crystal; space group; case; theory; remark; result; experiment
tetragonal AgIn; P4/mmm; +2.4% isotropic strain within the (001) plane; LDA; without LO-TO splitting; ω_max(Γ) 126 cm^-1; -
GaTe; -; sheet; PW91; without LO-TO splitting; ω_max(Γ) 277 cm^-1; -
paraelectric LiNbO3; R-3c; at 20 GPa; rev-vdW-DF2; -; theoretical Eg (direct) 2.805 eV; LiNbO3 (R3c) at ambient pressure: smallest direct gap = 4.12 eV (optical absorption)
triclinic ordered Si0.5Ge0.5; P1; at 2.5 GPa; GFN1-xTB (tight binding); -; mean atomic volume 20.4 Å^3/atom; -
tetragonal WO3; P-42_1m; +2% isotropic strain within the (001) plane; PBE; -; "a-axis length 7.799 Å; c-axis lattice parameter 3.800 Å; crystallographic density Dx 6.662 g/cm^3; mean nearest-neighbour distance 1.817 Å; minimum first-shell distance around W 1.800 Å; distance from W to its farthest first-shell neighbor 2.115 Å"; unstrained WO3 (P21/c): density = 7.16 g/cm³ (specific gravity)
B2 FeCo; Pm-3m; -; PBEsol; -; "electronic DOS in a window of about ±0.2 eV centered on the Fermi energy 0.725 states/eV per atom; average vF 3.848 10⁵ m/s; spin polarisation in the vicinity of the Fermi level -57.16 %; maximum local spin moment 2.732 μ_B"; ordered moment = 2.9 μB (for Fe)
monoclinic Ce3ZrO8; C2/c; +3.6% isotropic strain within the (010) plane; PBEsol; -; mean atomic volume 13.4 Å^3/atom; -
tetragonal Al4N2AsSb; P-42m; -; PBEsol; -; electronic DOS in a window of about ±0.2 eV centered on the Fermi energy 0.271 states/eV per atom; -